Computed values

| crystal | space group | case | functional | remark | result | measured |
|---|---|---|---|---|---|---|
| Cu2HgSnSe4 | Amm2 | - | r2SCAN meta-GGA | - | ρ 6.354 g/cm3; average nearest-neighbour interatomic distance 2.453 Å | Cu2HgSnSe4 (tetragonal, I-42m): density = 6.47 g/cm³ (experimental density) |
| TiCo4Pt | F-43m | -1% biaxial strain in the (111) plane | DFT-LDA | - | calculated band gap E_g 0.00 eV | - |
| Cd₃PbSeTe₃ | P3m1, No. 156 | lattice fixed to that of Cd₃HgSeTe₃ | r2SCAN0 | - | calculated band gap E_g 1.89 eV | - |
| B8 BeSe | - | under 8 GPa | r2SCAN meta-GGA | - | cell volume per atom 13.8 Å³ per atom | - |
| Au₂HgSiSTe₃ | Cm, No. 8 | - | HSE06 hybrid DFT | - | cell volume per atom 28.7 Å³ per atom | - |
| MgV2O5 | Cmcm | +3.38% shear strain between [001] and [100] | r2SCAN meta-GGA | - | average nearest-neighbour interatomic distance 1.803 Å; shortest center-to-vertex distance in the V coordination polyhedron 1.633 Å; first-shell V bond distance (max.) 1.633 Å | - |
| magnesium silicide Mg₂Si | Fm-3m, No. 225 | +2.4% uniaxial deformation along [111] | r2SCAN meta-GGA | without LO-TO splitting | highest-frequency Γ mode without LO–TO splitting 288 cm-1 | unstrained Mg2Si (Fm-3m): highest zone-centre phonon = 266.9 cm⁻¹ (300 K, infrared-active TO mode) |
| Mo2Ga2C | P63/mmc | - | SevenNet-l3i5 (machine-learned potential) | - | lowest zone-center optical phonon frequency (negative if imaginary) 17.97 cm-1 | - |
| Fe-Co-Pd compound Fe₂CoPd | P-6m2, No. 187 | lattice fixed to that of Fe₂CoNi | DFT (PBEsol) | - | net magnetization 1.52 μB per atom | - |
| Fe-Rh-Ir compound FeRhIr₄ | Amm2, No. 38 | - | mBEEF | - | calculated band gap E_g 0.00 eV | - |
| Sr₂GaP₂O₈F₂ | P2₁/c, No. 14 | - | r2SCAN+D3(BJ)-ATM | - | cell volume per atom 12.7 Å³ per atom | - |
| sodium calcium iridium hydride NaCaIrH₆ | I-4m2, No. 119 | - | HSE06 hybrid DFT | - | cell volume per atom 10.3 Å³ per atom | - |
| ordered BaMo₀.₅W₀.₅O₃ | Fm-3m, No. 225 | - | PBEsol+DMFT | - | maximum long-time d-shell magnetic moment in the paramagnetic phase 1.674 Bohr magnetons; largest instantaneous d-shell moment m_inst 2.253 Bohr magnetons; quasiparticle mass enhancement 1/Z 3.496 | - |
| KLaCl4 | P4/mmm | on the lattice of KLaBr4 | RS-DDH | - | calculated band gap E_g 6.90 eV | - |
| cesium rubidium sodium arsenide CsRbNaAs | P6₃mc, No. 186 | - | PET-OMAD-S (machine-learned potential) | - | cell volume per atom 37.0 Å³ per atom | - |
| ordered Ga₀.₇₅Al₀.₂₅Te₀.₂₅Se₀.₇₅ | P3m1, No. 156 | under 4 GPa | r2SCAN+D3(BJ) | - | directionally averaged hole effective mass (harmonic mean) 0.270 m_e | - |
| strontium sodium gold oxide Sr₂NaAuO₄ | P4/mmm, No. 123 | - | HSE06 hybrid DFT | doubtful: two programs disagree under PBEsol | directionally averaged hole effective mass (harmonic mean) 1.346 m_e | - |
| Ca₃GeO₅ | P-43m, No. 215 | -1.5% (001) biaxial strain, out-of-plane dimension fixed | HSEsol | - | calculated smallest valence-to-conduction band gap at the same k-point 4.133 eV | - |
| ordered Hg₀.₅Zn₀.₅S₀.₅Se₀.₅ | R3m, No. 160 | +3% (0001) biaxial strain, out-of-plane dimension fixed | Stillinger-Weber (force field) | - | total energy per atom referenced to zero strain 20.36 meV per atom; average in-plane normal stress (+ tensile, − compressive) 4.409 GPa | - |
| BaMgCu2P2 | P-3m1 | +3% biaxial strain in the (10-10) plane, other dimensions held | DFT-LDA | - | electronic density of states near the Fermi level (within about 0.2 eV) 0.123 states/eV per atom | - |
| Ge₂AlTaO₆ | R-3, No. 148 | - | r2SCAN+rVV10 | - | electron effective mass m* 1.54 m_e | - |
| Mn-Cd-Zn compound MnCdZn₂ | I4/mmm, No. 139 | - | DFT (PBEsol) | - | net magnetization 0.00 μB per atom | - |
| hcp Ru | P63/mmc | +1.5% uniaxial strain along [11-20], other dimensions held | HSE06 hybrid DFT | - | calculated band gap E_g 0.00 eV | unstrained Ru (hexagonal, P63/mmc): band gap = 0 eV (a metal, no gap) |
| ordered W₀.₂₅Mo₀.₇₅ | P2/m, No. 10 | +0.75% uniaxial deformation along [001] | DFT (PBEsol) | - | cell volume per atom 15.5 Å³ per atom | - |
| ordered Ga₀.₃₇₅Al₀.₆₂₅P₀.₁₂₅As₀.₈₇₅ | Pm, No. 6 | - | MACE-MPA-0 (machine-learned potential) | - | elastic Debye temperature θ_D 347.8 K | - |
| In₂TeS₄ | C2/m, No. 12 | - | MN12-SX | - | calculated smallest valence-to-conduction band gap at the same k-point 1.992 eV | - |
| dysprosium copper boride DyCu₃B₂ | P6/mmm, No. 191 | - | DFT (PBEsol) | - | calculated band gap E_g 0.00 eV | - |
| BN | F-43m | +2.4% shear strain between [110] and [001] | HSE06+BSE | - | optical reflectance for 589 nm light 14.78 %; optical constant n at 589 nm 2.249; optical constant n at 193 nm 2.586; k at 193 nm 0.000 | unstrained BN (zinc blende, F-43m): refractive index = 2.1 (300 K, infrared) |
| tungsten cobalt nickel germanide WCoNi₂Ge₂ | P4mm, No. 99 | - | PET-OMat-S (machine-learned potential) | - | lowest zone-center optical phonon frequency (negative if imaginary) 86.49 cm-1 | - |
| Ga7N5P2 | R3m | - | DFT (PBEsol) | - | calculated band gap E_g 0.00 eV | - |
| Ru-Co compound Ru₇Co | Fm-3m, No. 225 | - | LDA (VWN) | - | electronic density of states near the Fermi level (within about 0.2 eV) 1.072 states/eV per atom | - |
| B2 MnPd | - | biaxially strained by +2.4% in the (001) plane | DFT (PBEsol) | not the ground state | ρ 9.213 g/cm3; average nearest-neighbour interatomic distance 2.666 Å; shortest center-to-vertex distance in the Mn coordination polyhedron 2.666 Å; first-shell Mn bond distance (max.) 2.666 Å; out-of-plane strain ε_⊥ for the (001) orientation -4.059 % | - |